CsGdCdSe3 (Cmcm): theory against experiment

Volume. Calculations give 31.22 Å³/atom with PBE+D3, 33.51 Å³/atom with PBE+U, 32.27 Å³/atom with rVV10, 35 Å³/atom with B3LYP, 31.09 Å³/atom with revPBE+D3, 29.39 Å³/atom with LDA, 33.38 Å³/atom with GGA-PBE, 30.97 Å³/atom with GGA-PBEsol, 31.91 Å³/atom with optB88-vdW, 31.51 Å³/atom with rev-vdW-DF2, 32.96 Å³/atom with HSE06, 32.87 Å³/atom with PBE0, 32.54 Å³/atom with r²SCAN and 33.43 Å³/atom with PET-OMat-S (machine-learned potential). Experiment gives 31.48 Å³/atom (153 K, diffraction).

Band gap. Calculations give 3.07 eV with HSE06, 3.23 eV with r²SCANh, 1.43 eV with LDA, 3.29 eV with B3LYP, 1.10 eV with vdW-DF2, 1.46 eV with GGA-PBEsol, 1.37 eV with GGA-PBE, 3.08 eV with HSE06+D3, 1.48 eV with PBE+D3, 2.34 eV with r²SCAN, 2.47 eV with PBEsol-1/2, on the r²SCAN+rVV10 structure, 1.25 eV with BEEF-vdW, 1.28 eV with rVV10 and 3.75 eV with PBE0. Measurements give 2.6 eV (single crystal, (010) face).

Density. Calculations give 5.63 g/cm³ with r²SCAN+rVV10, 5.717 g/cm³ with GGA-PBEsol and 5.44 g/cm³ with r²SCAN. Experiment gives 5.621 g/cm³ (orthorhombic, 153 K, X-ray density).